DFT results

## B1 AgCl, single point on the r2SCAN geometry
r²SCAN with independent particles and r²SCAN's gap results
high-frequency relative permittivity: 4.69
expt.: electronic permittivity 4.04 (NaCl type)

## chalcopyrite CdSiAs2, single point on the r2SCAN geometry
r²SCAN with independent particles and r²SCAN's gap results
high-frequency relative permittivity: 11.6
expt.: electronic permittivity 11.6 (in the basal plane)

## zinc-blende BP (F-43m)
B3LYP results
high-frequency relative permittivity: 8.13
expt.: electronic permittivity 7.8 (300 K)

## rhombohedral Sb2Te3, structure from r2SCAN with the rVV10 vdW correction
r2SCAN results
remark: on the structure from r²SCAN+rVV10
high-frequency relative permittivity: 38.2
expt.: electronic permittivity 51 (in the basal plane)

## BaNiF4 (Cmc21)
revPBE+D3 results
high-frequency relative permittivity: 2.93

## 8H hexagonal perovskite LiBa4Ta3O12
r2SCAN results
high-frequency relative permittivity: 4.33

## CdCl2-type CoCl2
PBEsol+U results
remark: on the crystal relaxed again in that
high-frequency relative permittivity: 3.58

## BaGa2Si2O8 (C2/c)
r²SCAN+D3 results
high-frequency relative permittivity: 2.71